Calculated properties

Within r²SCAN+D4, S6O (P21) is found to have a volume of 23 Å³/atom.
La5Cr3Tc3O18 (P3) was studied in r2SCAN, where its density equals 6.61 g/cm³, its energy above competing phases equals 31 meV/atom and its cohesive energy equals 6.26 eV/atom.
YCoIrB₂ (#22) was studied in PBE, where its formation energy equals -0.6 eV/atom.
mercury(II) telluride (#216) was studied in r2SCAN, where its density equals 7.68 g/cm³, its energy above competing phases equals -194 meV/atom, its cohesive energy equals 1.57 eV/atom and its states at Fermi level equals 0.01 per eV per atom. As measured, it has a density of 8.17 g/cm³ and a cohesive energy of 71.7 kcal/mol.
Yb₂Ni₇ (#166) was studied in r2SCAN (remark: the magnetic order is undecided), where its largest atomic moment equals 0.55 μB, its magnetisation equals 0.31 T, its size of the spin polarisation at Fermi level equals 75 % and its lead of parallel spins over the best other order equals 0.0 meV per magnetic atom.
Within r²SCAN+rVV10, LiNdSe₂ (#141) is found to have a formation energy of -1.9 eV/atom.
TaVI6 (P-31m) was studied in r²SCAN+rVV10 (remark: the magnetic order is undecided), where its largest atomic moment equals 2.44 μB, its magnetisation equals 0.00 T and its lead of parallel spins over the best other order equals -1 meV per magnetic atom.
Within r2SCAN, ScHfSi₂ (#38) is found to have a calculated band gap of 0.0 eV.
AlCr₃S₆ (#33) was studied in r2SCAN, where its net magnetic moment equals 0.9 μB/atom.
KAgO (I4/mmm) was studied in HSE06, where its calculated least direct gap equals 2.89 eV, its density equals 3.99 g/cm³ and its energy above competing phases equals -83 meV/atom. Experimentally, KAgO (tetragonal, I-4) has a density of 4.04 g/cm³ (X-ray density).
Within r2SCAN, K₂LiScSb₂ (#72) is found to have a net magnetic moment of 0.0 μB/atom.
KCrS2 (R-3m) was studied in HSE06, where its calculated band gap equals 2.5 eV.
Within r2SCAN, Al₂Si₄O₉F₄ (#5) is found to have a volume of 12 Å³/atom.
CsSrSb (#129) was studied in HSE06, where its calculated band gap equals 2.0 eV.
Nb₃As (#223) (no spin) was studied in r2SCAN, where its volume equals 17 Å³/atom. Experimentally, Nb3As (P42/n) has a volume of 17.22 Å³/atom (diffraction).
Within r²SCAN+rVV10, Rb₂ScSbSe₄ (#10) is found to have a density of 4.71 g/cm³, an energy above competing phases of 21 meV/atom and a cohesive energy of 3.76 eV/atom.
Be2P3O6F7 (R32) was studied in r2SCAN, where its net magnetic moment equals 0.0 μB/atom.
LuCuAu2Cl6 (P-1) was studied in HSE06, where its calculated band gap equals 3.6 eV.
Within r²SCAN+rVV10, Cu2Hg3S4 (P-1) is found to have a formation energy of -0.2 eV/atom.
Within r²SCAN+rVV10, Na₃In₂Bi₃ (#63) is found to have a volume of 31 Å³/atom.
Within r2SCAN, YCr₄P₂ (#136) is found to have a calculated band gap of 0.0 eV.
Within r²SCAN+rVV10, AlPNCl₅ (#2) is found to have a net magnetic moment of 0.0 μB/atom.
Within r²SCAN+rVV10, NaCuMn2O6 (P63/mcm) is found to have a density of 4.13 g/cm³, an energy above competing phases of 22 meV/atom and a cohesive energy of 4.65 eV/atom.
ordered Cs₀.₅K₀.₅Cl (#141) was studied in r²SCAN+rVV10, where its formation energy equals -2.3 eV/atom.